{"formula": "hexagonal titanium dioxide (TiO2)", "sg": "P6222, #180", "xc": "GGA-PBEsol", "volume [Å³ per atom]": 19.6, "measured": "TiO2 (P42/mnm): volume = 10.40 Å³/atom (diffraction)"}
{"formula": "trigonal TiNb2Mo3N6", "sg": "P3m1, #156", "xc": "r²SCAN", "density of states within about 0.4 eV of the Fermi level [states/eV per atom]": 0.426}
{"formula": "monoclinic Sc5YN6", "sg": "C2/m, #12", "xc": "GGA-PBEsol", "remark": "without LO-TO splitting", "highest zone-center phonon frequency [cm⁻¹]": 645}
{"formula": "monoclinic IrPdNi2Si4", "sg": "Pm, #6", "case": "ε_biax = -1% in the (010) plane", "xc": "GGA-PBEsol", "calculated band gap [eV]": 0.00}
{"formula": "MoSeTe", "sg": "R3m", "xc": "PBE+D3(BJ)", "elastic constant C13 [GPa]": 19.79, "elastic constant C33 [GPa]": 61.01, "elastic constant C44 [GPa]": 27.00, "Poisson's ratio (Hill average)": 0.202}
{"formula": "monoclinic WMo2AlN4", "sg": "Cm, #8", "case": "ε_biax = +0.75% in the (001) plane", "xc": "GGA-PBE", "longest distance from Mo to its first shell of neighbours [Å]": 2.123, "strain normal to the (001) plane [%]": -0.445}
{"formula": "hexagonal lithium iodide (LiI)", "sg": "P63mc, #186", "xc": "LDA", "calculated band gap [eV]": 4.06, "measured": "LiI (P63mc): optical gap = 6.12 eV (film, exciton spectrum)"}
{"formula": "trigonal Cd5MnS5Se", "sg": "P3m1, #156", "case": "under 0.5 GPa", "xc": "r2SCAN+rVV10", "mean electron effective mass [electron masses]": 0.14}